{"compound": "Co3Mn intermetallic", "space_group": "Pm-3m", "measured": "Co0.75Mn0.25 (alloy, Fm-3m): ordered moment 0.6 μB (for Co, average moment)", "method": "TPSS", "DOS within ~0.2 eV of E_F [states/eV per atom]": 1.319, "Fermi velocity averaged over the Fermi surface [10⁵ m/s]": 2.784, "spin polarization near the Fermi level [%]": 43.30, "largest single-site spin moment (m_max) [μ_B]": 2.281}
{"compound": "niobium(IV) oxide", "system": "freestanding sheet, +1.6% uniaxial strain along a shortest lattice vector, other dimensions held", "method": "rev-vdW-DF2", "remark": "doubtful: the cells may differ in a second way, such as a distortion that only some of them made, so their differences needn't come from the stated change", "DOS within ~0.2 eV of E_F [states/eV per atom]": 0.664, "strain energy per atom [meV per atom]": 2.698, "uniaxial stress as force per unit width (positive for tension) [N/m]": 2.795}